Task: estimate the PBE result for Ni3Pd (Cmmm) (pressurized to 16 GPa).
Answer: net moment 0.50 μB per atom
In experiments on Ni0.75Pd0.25 (alloy, Fm-3m) at ambient pressure, the saturation moment per atom is 0.59 μB.

Task: estimate the RPBE result for NiVSbO6 (Cc) (remark: not the ground state).
Answer: net moment 0.22 μB per atom

Q: What does PBEsol give for NbMo2ReS8 (P-6m2)?
A: The net moment is 0.03 μB per atom.

Task: estimate the PBE+U result for Eu2Os3Ga10 (P4/mbm).
Answer: net moment 0.00 μB per atom

Task: estimate the PBEsol+U result for LaGdV2O6 (P4/mmm) (remark: not the ground state; doubtful).
Answer: net moment 0.93 μB per atom

Task: estimate the BLYP result for PtPdNi2 (C2/m) (+2% uniaxial deformation along [100], cell otherwise fixed).
Answer: net moment 0.53 μB per atom

Q: What does optB86b-vdW give for VPt3Se8 (P-3m1) (-2% [1-100] uniaxial strain)?
A: The net moment is 0.13 μB per atom.

Task: estimate the LDA result for CoAl (Pm-3m) (cell parameters taken from RuAl).
Answer: net moment 0.00 μB per atom

Q: What does r2SCAN give for SrCaRu2O6 (Imm2) (+1.5% [100] uniaxial strain)?
A: The net moment is 0.40 μB per atom.

Q: What does PBE give for AgFeC2O6 (R-3) (remark: not the ground state)?
A: The net moment is 0.50 μB per atom.

Task: estimate the PBE result for CuCoO2 (P4/mmm) (remark: not the ground state).
Answer: net moment 0.00 μB per atom

Task: estimate the LDA result for VMoSe3Te (P3m1).
Answer: net moment 0.13 μB per atom

Q: What does LDA give for Cs2Cu2Cl3Br3 (Cm) (+1.6% [010] uniaxial strain)?
A: The net moment is 0.00 μB per atom.

Q: What does r2SCAN give for LaCrTeO6 (P-31c)?
A: The net moment is 0.33 μB per atom.

Task: estimate the PBEsol result for FeIr2Ni (P4/mmm).
Answer: net moment 0.85 μB per atom

Q: What does BLYP give for Mn4Co4CN (P4/mmm) (at 1.5 GPa)?
A: The net moment is 1.41 μB per atom.

Task: estimate the LDA result for zinc-blende MnTe (pressurized to 3 GPa).
Answer: net moment 2.09 μB per atom

Q: What does PBE give for RuCoPtNi (Pmmm) (remark: doubtful)?
A: The net moment is 0.87 μB per atom.

Task: estimate the PBE+U result for Ni2Bi3O7 (Cmc21).
Answer: net moment 0.00 μB per atom

Q: What does HSE06 give for CsErSe4 (P4/nbm) (+1.6% [001] uniaxial strain) (remark: not the ground state)?
A: The net moment is 0.50 μB per atom.

Task: estimate the WC result for Mn3Cu3CdAl5 (P4mm).
Answer: net moment 0.55 μB per atom

Task: estimate the PBE result for BaMnSb2 (I4/mmm) (pressurized to 1.5 GPa).
Answer: net moment 0.00 μB per atom

Q: What does r2SCAN give for CrN (I4/mmm) (pressurized to 10 GPa)?
A: The net moment is 0.00 μB per atom.

Q: What does PW91 give for Ti2Fe3Ga (P63/mmc) (remark: doubtful)?
A: The net moment is 0.56 μB per atom.